According to HSE06 hybrid DFT, Ba2SrTi3O9 (P4mm) (+1.6% biaxial strain in the (001) plane) has a theoretical E_gap of 3.21 eV. At the MACE-MPA-0 (machine-learned potential) level, Pb2PdO3 (Immm, orthorhombic) shows a min. optical phonon freq. at Γ (imag. as negative) of -123.9 1/cm. At the DFT (PBEsol) level, W2O3S3 (Cmmm) shows a ΔHf of -1.09 eV per atom. According to r²SCAN+rVV10, In3SbSe3Te3 (Pm, monoclinic) (same cell size and shape as Bi3SbSe3Te3) has a min. optical phonon freq. at Γ (imag. as negative) of 11.28 1/cm. According to SevenNet-0 (machine-learned potential), MnRuPt3Ni3 (P4mm, tetragonal) (+3% (001) biaxial strain) (remark: doubtful: it relaxed to a cell whose proportions differ from the given one's by over 8%) has a volume of 13.3 Å3/atom. According to DFT (PBE), PtPdAu6 (P4/mmm, tetragonal) (-2.4% (001) biaxial strain) has a density of states N(E) averaged over approximately EF ± 0.2 eV of 0.421 states/eV per atom and a direction-averaged in-plane stress σip (positive for tension) of -2.185 GPa. According to DFT (PBEsol), CdIn2SnSb4 (Cm, monoclinic) has a ΔHf of -0.03 eV per atom. According to DFT (PBE), ScBiO3 (Cm, monoclinic) has a volume of 14.5 Å3/atom. In experiments on ScBiO3 (C2), the volume is 13.73 Å³/atom (diffraction). According to WC, Pb2SnTiO6 (Amm2) (+1% biaxial strain in the (001) plane, other dimensions held) has a theoretical lowest direct bandgap of 1.964 eV. According to r2SCAN meta-GGA, a sheet of Bi2Se2Te has a conduction band minimum below the vacuum level of 4.75 eV. At the DFT (PBEsol) level, Pr2SnAu2 (P4/mbm) shows a volume of 24.3 Å3/atom. At the DFT (PBE) level, a sheet of Bi4Te3Se3 (biaxially strained in plane by +0.75%) shows a conduction band minimum below the vacuum level of 4.88 eV. According to MACE-MPA-0 (machine-learned potential), PtGe (F-43m) has a volume of 21.8 Å3/atom. In experiments on PtGe (Pnma), the volume is 16.08 Å³/atom (diffraction). At the DFT (PBEsol) level, Mg4SnGeSi2N8 (P1) shows a lattice parameter a of 5.157 Å, a cell parameter along the b axis of 5.473 Å, a c-axis lattice parameter of 6.637 Å, a volumetric mass density of 4.049 g/cm³, an average nearest-neighbor distance ⟨dNN⟩ of 1.869 Å and a minimum first-shell coordination distance d_min of N of 1.737 Å. At the PET-OMat-S (machine-learned potential) level, Cu2AsBr (P3m1, trigonal) shows a bulk modulus B of 51 GPa. At the r2SCAN meta-GGA level, moissanite-6H (SiC) (+1.5% biaxial strain parallel to (0001), zero out-of-plane strain) shows a theoretical E_gap of 2.33 eV. In experiments on unstrained SiC (6H, P63mc), the band gap is 3.03 eV (0 K, indirect).